{"compound": "MoSeTe", "space_group": "P63mc", "system": "sheet, 1 layer", "method": "rev-vdW-DF2", "remark": "doubtful", "ionization potential [eV]": 5.7}
{"compound": "SnGe2SiO8", "space_group": "Pm", "method": "PBEsol", "hole mass (harmonic mean over directions) [m_e]": 1.341}
{"compound": "indium antimonide-I", "system": "(110) surface, 9.2 Å film", "method": "r2SCAN", "mean distance to the nearest neighbour [Å]": 2.826, "distance between the film's outermost nuclei [Å]": 7.580, "shortest distance between two atoms [Å]": 2.814}
{"compound": "dinickel boride (Ni2B)", "space_group": "I4/mcm", "system": "substitutional Zn on the Ni site, 1 in 16", "method": "PBEsol", "density of states within about 0.4 eV of the Fermi level [states/eV per atom]": 0.583}
{"compound": "Cd2SSe", "space_group": "R3m", "system": "(11-20) surface, 8.6 Å film", "method": "PBE", "surface energy [J/m2]": 0.3}
{"compound": "cubic gallium phosphide", "system": "(110) surface, 9.7 Å film", "method": "PBEsol", "ionization potential [eV]": 5.4, "experimental value": "ionisation energy = 5.98 eV (single crystal, (110) face, 1x1 surface)"}
{"compound": "WTaSSe3", "space_group": "P3m1", "method": "MS2", "remark": "doubtful", "density of states within about 0.4 eV of the Fermi level [states/eV per atom]": 0.350}
{"compound": "Rb2Ca2AsSb", "space_group": "P4mm", "system": "Ba substituting for Rb (next to 4 As, 4 Ca, 4 Rb and 2 Sb), under +1.5% of biaxial strain in the (001) plane, 1 in 8", "method": "PBEsol", "lattice constant a [Å]": 5.292, "lattice constant c [Å]": 8.048, "mean distance from the doped site to its 14 nearest neighbours [Å]": 4.024, "change in volume per atom [%]": -0.017}
{"compound": "AlNi", "space_group": "P4/mmm", "method": "r2SCAN", "remark": "doubtful", "volume [Å³/atom]": 12, "experimental value": "AlNi (Pm-3m): volume = 11.96 Å³/atom (diffraction)"}
{"compound": "Nb2S2SeTe", "space_group": "P3m1", "system": "neutral Se-site vacancy, 24-atom cell, from the pure elements", "method": "MACE-MPA-0 (machine-learned potential)", "remark": "doubtful: it includes the strain energy of another functional's geometry", "formation energy [eV]": 2.5}
{"compound": "AlGaP2", "space_group": "R3m", "system": "(11-20) surface, 3.9 Å film", "method": "PBE+D3(BJ)", "electron affinity [eV]": 3.7}
{"compound": "B6N3As2P", "space_group": "P31m", "method": "GFN1-xTB (tight binding)", "volume [Å³/atom]": 9}
{"compound": "AuSb2GaTe5", "space_group": "P3m1", "system": "neutral Au-site vacancy, 36-atom cell, from the pure elements", "method": "rVV10", "formation energy [eV]": 0.3}
{"compound": "Sr4Ba", "space_group": "R-3m", "method": "optB88-vdW", "density of states within about 0.4 eV of the Fermi level [states/eV per atom]": 1.313}
{"compound": "platinum digermanide (PtGe2)", "space_group": "Pnnm", "system": "(010) surface, 12.4 Å film", "method": "RPBE", "remark": "doubtful: it includes the strain energy of another functional's geometry", "surface energy [J/m2]": 1.0}
{"compound": "tungsten disulfide (WS2)", "system": "neutral W-site vacancy in a sheet, 36-atom cell", "method": "PBE", "electron affinity [eV]": 5.2}